{"compound": "C15 Ru2La", "method": "GGA-PBEsol", "volume [Å³/atom]": 18.3, "experiment": "volume = 19.49 Å³/atom (diffraction)"}
{"compound": "Nb2SiC", "space_group": "P63/mmc", "method": "r²SCAN", "volume [Å³/atom]": 13.9}
{"compound": "orthorhombic MoBa3N4", "space_group": "No. 61", "method": "r²SCAN", "volume [Å³/atom]": 21.5}
{"compound": "monoclinic CsSbO2", "space_group": "No. 15", "method": "r²SCAN", "volume [Å³/atom]": 24.1}
{"compound": "tetragonal Ti3Ge", "space_group": "No. 82", "method": "r²SCAN", "volume [Å³/atom]": 16.7}
{"compound": "tetragonal BiLa4Te3", "space_group": "No. 139", "method": "r²SCAN", "volume [Å³/atom]": 34.9}
{"compound": "triclinic NbLiRb2S4", "space_group": "No. 2", "method": "r2SCAN+rVV10", "volume [Å³/atom]": 27.8, "experiment": "volume = 27.91 Å³/atom (diffraction)"}
{"compound": "hexagonal In2SrP2", "space_group": "No. 194", "method": "r2SCAN+rVV10", "volume [Å³/atom]": 26.1, "experiment": "volume = 25.86 Å³/atom (90 K, diffraction)"}
{"compound": "orthorhombic Co2Y2SiC", "space_group": "No. 71", "method": "r²SCAN", "volume [Å³/atom]": 16.5}
{"compound": "α-MoMnO4", "space_group": "No. 12", "method": "r2SCANh", "volume [Å³/atom]": 14.2, "experiment": "volume = 14.23 Å³/atom (diffraction)"}
{"compound": "monoclinic Ga3Cu3Te4Se2", "space_group": "No. 5", "method": "r2SCAN+rVV10", "volume [Å³/atom]": 25.1}
{"compound": "orthorhombic VLa3O6", "space_group": "No. 36", "method": "HSE", "volume [Å³/atom]": 15.9}